Simulation summary

* strontium zinc oxide (space group No. 166), +1% biaxial strain in the (10-10) plane: DD-RSH-CAM+SOC computed bandgap energy 5.53 eV; vs measured: SrZnO2 (Pnma): band gap = 3.95 eV (nanostructure, optical absorption edge)
* Be2Cd3STe4 (space group No. 44): MACE-MPA-0 (machine-learned potential) atomic volume 28.2 Å³/atom
* CCo2LaNi (space group No. 123): DFT-r2SCAN atomic volume 12.8 Å³/atom
* InAlS2 (space group C2/c): PET-OMat-S (machine-learned potential) atomic volume 26.2 Å³/atom
* As2B4PSb (space group No. 25): DFT-PBEsol lowest Γ-point phonon frequency excluding acoustic modes (imaginary reported as negative) 134.0 cm-1
* F2Se2Sr2Zn (space group No. 115): WC computed E_g^dir 2.043 eV
* O4ScY (space group No. 8), +2% biaxial strain in the (010) plane: MACE-MPA-0 (machine-learned potential) atomic volume 12.3 Å³/atom
* InGaBP3 (space group P63mc), -3% biaxial strain in the (0001) plane, other dimensions held: PET-OMAD-S (machine-learned potential) lowest Γ-point phonon frequency excluding acoustic modes (imaginary reported as negative) 34.39 cm-1
* GdKTe2 (space group No. 166): DFT-r2SCAN net magnetization 1.75 Bohr magnetons per atom
* CsRbK4Te2H2 (space group I4/mmm), -3% uniaxial strain along [110]: DFT-r2SCAN (remark: without LO-TO splitting) highest-frequency Γ mode without LO–TO splitting 870 cm-1
* Al5Pd (space group No. 140): PET-MAD-S 1.6 (machine-learned potential) (remark: without LO-TO splitting) highest-frequency Γ mode without LO–TO splitting 434 cm-1
* FeGeK2Te4 (space group No. 121), +0.5% uniaxial strain along [001]: DFT-r2SCAN a-axis length 8.585 Å, unit-cell edge length c 7.157 Å, ρ_calc 4.515 g/cc, average distance from each atom to its closest neighbor 2.876 Å, minimum first-shell coordination distance d_min of Ge 2.656 Å, maximum distance from Ge to its first-shell neighbors 2.656 Å
* AuCl6InLi2 (space group No. 146): DFT-HSE06 computed bandgap energy 3.35 eV
* CdCu2S2Se2Sn (space group No. 5): PET-OMat-S (machine-learned potential) ΔH_f -0.39 eV/atom
* Pb2Si3Sn3 (space group No. 38), at 1 GPa: DFT-PBEsol (remark: without LO-TO splitting) highest-frequency Γ mode without LO–TO splitting 395 cm-1
* ScAlN2 (space group Pmc21): PET-MAD-S 1.6 (machine-learned potential) (remark: doubtful: it relaxed to a cell whose proportions differ from the given one's by over 8%) ΔH_f -1.75 eV/atom